## NiW$_3$ (space group Pm-3m)
GGA-PBE results
average DOS within approximately ±0.2 eV of the Fermi level: 0.799 states/eV per atom
⟨v$_F$⟩: 4.866 10⁵ m/s

## YMoSe3 (space group P3m1), sheet, 2 layers
PBE+rVV10L results
average DOS within approximately ±0.2 eV of the Fermi level: 0.476 states/eV per atom
spin polarization near E$_F$: 8.31 %
max. atomic spin moment m$_s$: 1.127 Bohr magnetons

## Ni (space group Fm-3m)
WC results
average DOS within approximately ±0.2 eV of the Fermi level: 1.627 states/eV per atom
⟨v$_F$⟩: 2.903 10⁵ m/s
spin polarization near E$_F$: -78.97 %
max. atomic spin moment m$_s$: 0.665 Bohr magnetons
observed: ordered moment 0.62 μB (for Ni, neutron scattering)

## Si$_3$C$_2$Ge(100) (space group I-4m2), 9.8 Å film
GGA-PBE results
average DOS within approximately ±0.2 eV of the Fermi level: 0.138 states/eV per atom